| Formula | Symmetry | Functional | Remark | Result | lab value |
|---|---|---|---|---|---|
| SrVHO2 | P4/mmm, No. 123 | r²SCAN linear response, Monte Carlo | - | Néel temperature by linear response 462 K | Néel temperature = 378 K |
| GaNbO4 | C2/m, No. 12 | PET-MAD corrected by r²SCAN, by classical dynamics at 300 K | - | linear thermal expansion at 300 K in dynamics under a potential corrected by DFT 6.2 10⁻⁶/K | - |
| Tl3CdSbO5 | P-1, No. 2 | r²SCAN+rVV10 | - | density 8.26 g/cm³; energy above competing phases 23 meV/atom; cohesive energy 3.74 eV/atom | - |
| Eu2OsH6 | I4/mmm, No. 139 | DFT (r2SCAN) | - | largest atomic moment 6.61 μB; magnetisation 1.35 T; size of the spin polarisation at Fermi level 100 %; lead of parallel spins over the best other order 11 meV per magnetic atom | - |
| HfSnO4 | P2/c, No. 13 | hybrid DFT (HSE06) | - | formation energy -2.63 eV per atom | - |
| Tl3SnCl5 | C2/m, No. 12 | r²SCAN+rVV10 | - | magnetic moment 0.00 μB per atom | - |
| (P4)(NH3) | Cm, No. 8 | r²SCAN+D4 | - | density 1.51 g/cm³; energy above competing phases 128 meV/atom | - |
| Ba2CuOsO6 | I4/mmm | DFT (r2SCAN) | - | largest atomic moment 0.78 μB; magnetisation 0.23 T; size of the spin polarisation at Fermi level 70 %; lead of parallel spins over the best other order 5 meV per magnetic atom | - |
| YFe4Co4Ni4 | I4/mmm, No. 139 | DFT (r2SCAN) | - | largest atomic moment 2.95 μB; magnetisation 1.49 T; size of the spin polarisation at Fermi level 70 %; lead of parallel spins over the best other order 55 meV per magnetic atom | - |
| Na4Co3FeO8 | R-3m, No. 166 | r²SCAN+U | the magnetic order is undecided | magnetic moment 0.06 μB per atom | - |
| YAcPdSe3 | Cmcm | hybrid DFT (HSE06) | - | theoretical band gap 1.22 eV | - |
| beta-HgI2 | - | r²SCAN+D4 | - | density 6.14 g/cm³; energy above competing phases -69 meV/atom | density = 6.094 g/cm³ (β (yellow, orthorhombic)) |
| NbI2Br3 | C2/m | r²SCAN+D4 | - | density 4.60 g/cm³; energy above competing phases 2 meV/atom | - |
| AcCl3 | P6_3/m, No. 176 | DFT (r2SCAN) | - | magnetic moment 0.00 μB per atom | - |
| AlSbTeSe2 | Pnma, No. 62 | r²SCAN+rVV10 | - | magnetic moment 0.00 μB per atom | - |
| PdCrF6 | P-1, No. 2 | r²SCAN+U+rVV10 | - | volume 11.6 Å³ per atom | - |
| CoInCrS4 | Imma, No. 74 | DFT (r2SCAN) | - | density 4.36 g/cm³; energy above competing phases 42 meV/atom; cohesive energy 3.98 eV/atom | - |
| Ca3Cu2O4I2 | I4/mmm, No. 139 | r²SCAN+rVV10 | - | density 4.88 g/cm³; energy above competing phases -8 meV/atom; cohesive energy 4.67 eV/atom | - |
| ScRu4Si3 | I4/mmm | DFT (r2SCAN) | - | formation energy -0.77 eV per atom | - |
| KCuO2 | Cmcm, No. 63 | DFT-PBE | - | volume 20.4 Å³ per atom | volume = 17.33 Å³/atom (diffraction) |
| Na2CuFeO4 | R-3m, No. 166 | r²SCAN+U | - | bulk modulus 127 GPa; shear modulus 80 GPa; Young's modulus 199 GPa | - |
| Y2CuGeBi | P6_3/mmc, No. 194 | DFT (r2SCAN) | - | bulk modulus 78 GPa | - |
| ThNi2Ge2 | I4/mmm, No. 139 | DFT (r2SCAN) | - | bulk modulus 145 GPa | - |
| LiMn2AgAs2 | P4/nmm, No. 129 | DFT (r2SCAN) | - | density 5.59 g/cm³; cohesive energy 3.23 eV/atom | - |